Calculated properties

According to HSE06, the V7W2Mo2 (001) surface (space group C2/m) (11.4 Å slab) has a density of electronic states g(E) within roughly 0.2 eV on either side of the Fermi level of 0.601 states/eV per atom.

According to MVS, a neutral iridium vacancy (VIr) (next to 8 Al, 5 Ir and 1 Pt) in Ir3PtAl4 (space group P4/mmm) (32 atoms/cell) has a density of electronic states g(E) within roughly 0.4 eV on either side of the Fermi level of 0.214 states/eV per atom.

According to GGA-PBEsol, the V6Mo (11-20) surface (space group R-3) (5.6 Å slab) has a surface energy σ of 3.22 J m-2.

According to r²SCAN, Cd substituting for Ca (6-fold site) in Ca5Ir3O12 (space group P-62m) (1 in 10) has a lattice parameter a of 9.400 Å, a unit-cell parameter c of 3.207 Å, an average nearest-neighbor distance at the 6-coordinate dopant site of 2.406 Å and a lattice volume change on a per-atom basis of -0.074 %.

According to HSE06, the (100) surface of TiIrAl2 (space group I-4m2) (11.7 Å film) has a computed energy band gap of 0.00 eV.

At the MACE-MPA-0 (machine-learned potential) level, the Mn2Fe5Al (100) surface (space group I4/mmm) (5.8 Å slab) shows a surface energy σ of 2.35 J m-2.

At the GGA-PBEsol level, the Rh5Ni4 (101) surface (space group I4/mmm) (9.9 Å slab) shows a magnetic moment per atom of 0.28 μB per atom.

At the GGA-PBEsol level, a neutral molybdenum vacancy (VMo) (site 5 of 8) in Mo8P5 (space group Pm) (Mo-rich environment, 26 atoms per supercell) shows a defect formation energy of 1.48 eV.

At the GGA-PBEsol level, a neutral Ar interstitial in Ag12Zn3Sn (space group P4/mmm) (32-atom cell, from the pure elements) shows a defect formation energy of 5.86 eV.

According to HSE06+D3(BJ), a sheet of Hf2Ti2SnS10 (space group C2/m) (1 layer) (remark: doubtful: it includes the strain energy of another functional's geometry) has a ΔH_f of -1.34 eV atom⁻¹.

At the GGA-PBEsol level, Pb substituting for Pt in RuPtNiAl3 (space group P4mm) (1 in 4) shows a substitution energy E_sub of 4.43 eV.

According to SCAN, a neutral silver vacancy (VAg) in AgCu2 (space group Fd-3m) (24 atoms/cell) has a density of electronic states g(E) within roughly 0.4 eV on either side of the Fermi level of 0.293 states/eV per atom.

Experiment gives undoped AgGaO2 (R-3m) an optical gap of 2.38 eV (optical onset). At the HSE06 level, bromine substituting for oxygen (BrO) in delafossite AgGaO2 (space group R-3m) (doped with 7.14% bromine) shows a computed max. energy gap near E_F of 1.517 eV and a computed HOMO-LUMO energy gap ΔE_HL of 0.000 eV.

According to BEEF-vdW, zinc substituting for cobalt (ZnCo) in TaNbCo (space group Fmmm) (1 out of 12) has a density of electronic states g(E) within roughly 0.4 eV on either side of the Fermi level of 1.025 states/eV per atom.

As measured, undoped CuAlS2 (chalcopyrite, I-42d) has a band gap of 3.49 eV (direct). At the mTASK level, lead substituting for aluminum (PbAl) in chalcopyrite CuAlS2 (1 out of 8) shows a computed max. energy gap near E_F of 2.478 eV and a computed HOMO-LUMO energy gap ΔE_HL of 0.000 eV.

According to GGA-PBEsol, aluminum substituting for manganese (AlMn) in Heusler MnCo2Ge (1 out of 8) (remark: doubtful: the average over energy may be far from the value at the Fermi level itself, and can even change the other way) has a spin polarization near the Fermi level of 58.24 %.

According to GGA-PBEsol, the TaNbSn (100) surface (space group I4mm) (8.8 Å slab) has a surface energy σ of 2.27 J m-2.

At the mBEEF level, a neutral rubidium vacancy (VRb) in CsRbAg2HfSe4 (space group P2) (36-atom supercell, referenced to the pure elements) (remark: doubtful: it includes the strain energy of another functional's geometry) shows a defect formation energy of 3.03 eV.

According to TPSS, AlGaB4 (space group Immm) has a density of electronic states g(E) within roughly 0.4 eV on either side of the Fermi level of 0.134 states/eV per atom.

According to SevenNet-0 (machine-learned potential), sulfur substituting for fluorine (SF) (6-fold site) in CsNa2F3 (space group Immm) (1 out of 15) has a substitution energy E_sub of 5.16 eV.

At the HSE06 level, the (001) surface of K2TiBr4I2 (space group C2/m) (18.7 Å film) shows an average nearest-neighbor distance of 2.764 Å, a film thickness (nucleus to nucleus) of 16.93 Å and a minimum nearest-neighbour distance of 2.495 Å.

As measured, ZnSe (cubic, F-43m) has an electron affinity of 4.09 eV. According to r²SCAN, the ZnSe (11-20) surface (space group R3m) (6.0 Å slab) has a CBM depth below vacuum of 3.39 eV.

At the GGA-PBEsol level, a neutral platinum vacancy (VPt) in Hf2PtSi2 (space group P4/mbm) (40-atom supercell, referenced to the pure elements) shows a defect formation energy of 3.50 eV.

At the HSE06 level, WCo2Ni (space group I-4m2) shows a computed energy band gap of 0.00 eV.